Simulation summary

Compound & Space group & Case & Theory & Remark & Result & measured \\
\hline
V3PtN & Pmmm & - & MS-PBEl & - & density of states within about 0.2 eV of the Fermi energy 0.784 states/eV per atom & - \\
α-ThSi2-type Ge$_2$La & - & +1.5% uniaxial strain along [001] & DFT-HSE06 & doubtful & density of states within about 0.2 eV of the Fermi energy 0.280 states/eV per atom & - \\
AlHg$_2$ & Cmmm, no. 65 & - & SCAN+rVV10 & doubtful: it relaxed to a cell whose proportions differ from the given one's by over 8% & density of states within about 0.2 eV of the Fermi energy 0.348 states/eV per atom & - \\
AuGeIn$_2$Sr & I4mm, no. 107 & +0.5% uniaxial strain along [110] & DFT-r2SCAN & - & density of states within about 0.2 eV of the Fermi energy 0.235 states/eV per atom; strain energy 0.141 meV atom⁻¹; axial stress under uniaxial loading (tensile positive) 0.375 GPa & - \\
L10 FePt & - & on the lattice of RuPt & MS-PBEl & - & density of states within about 0.2 eV of the Fermi energy 0.617 states/eV per atom; mean magnitude of the group velocity on the Fermi surface 5.544 10⁵ m/s; spin polarization near the Fermi level -42.51 %; highest spin moment of any atom 3.156 Bohr magnetons & FePt (P4/mmm): ordered moment 2.8 μB (for Fe, by neutron diffraction, on a bulk sample) \\
Au$_2$BiCuIn & P3m1, no. 156 & - & LDA (VWN) & - & density of states within about 0.2 eV of the Fermi energy 0.347 states/eV per atom & - \\
Mo2RhS2Se4 & P3m1 & - & optB88-vdW & - & density of states within about 0.2 eV of the Fermi energy 0.298 states/eV per atom & - \\
NbReS$_3$Se & P3m1, no. 156 & - & DFT (LDA) & - & density of states within about 0.2 eV of the Fermi energy 0.827 states/eV per atom; highest spin moment of any atom 0.000 Bohr magnetons & - \\
YPtAs & P-6m2 & - & DFT-r2SCAN & - & density of states within about 0.2 eV of the Fermi energy 0.361 states/eV per atom; mean magnitude of the group velocity on the Fermi surface 5.457 10⁵ m/s; ħω_p (directional average) 3.990 eV; basal-plane Drude plasma energy ħω_p 3.831 eV; Drude ħω_p (c-axis component) 4.291 eV; directionally averaged resistivity–mean free path product 19.91 10⁻¹⁶ Ω m² & - \\
Hf$_2$NSe & R3m, no. 160 & - & optB88-vdW & - & density of states within about 0.2 eV of the Fermi energy 0.587 states/eV per atom; mean magnitude of the group velocity on the Fermi surface 4.496 10⁵ m/s & - \\
Nb$_2$Si & I4/mcm, no. 140 & - & WC & - & density of states within about 0.2 eV of the Fermi energy 0.688 states/eV per atom & - \\
C$_3$W$_2$Zr$_2$ & R$\bar{3}$m, no. 166 & - & DFT (LDA) & - & density of states within about 0.2 eV of the Fermi energy 0.371 states/eV per atom & - \\
Sc3S4 & I4/mmm & +1.6% biaxial strain in the (100) plane, other dimensions held & BEEF-vdW & - & density of states within about 0.2 eV of the Fermi energy 0.317 states/eV per atom; strain energy 5.892 meV atom⁻¹; avg. in-plane stress (+ = tension) 2.965 GPa & - \\
SiS2F5 & C2/m & on the lattice of SiSe2F5 & GAM & - & density of states within about 0.2 eV of the Fermi energy 0.179 states/eV per atom & - \\
Ag$_2$Al$_3$La & P6/mmm, no. 191 & - & rMS-RPBEl & - & density of states within about 0.2 eV of the Fermi energy 0.288 states/eV per atom & - \\
AgEuSn$_3$ & I4mm, no. 107 & - & AM05+U+SOC & - & density of states within about 0.2 eV of the Fermi energy 0.302 states/eV per atom; highest spin moment of any atom 6.752 Bohr magnetons; maximum absolute local orbital moment 0.015 Bohr magnetons & - \\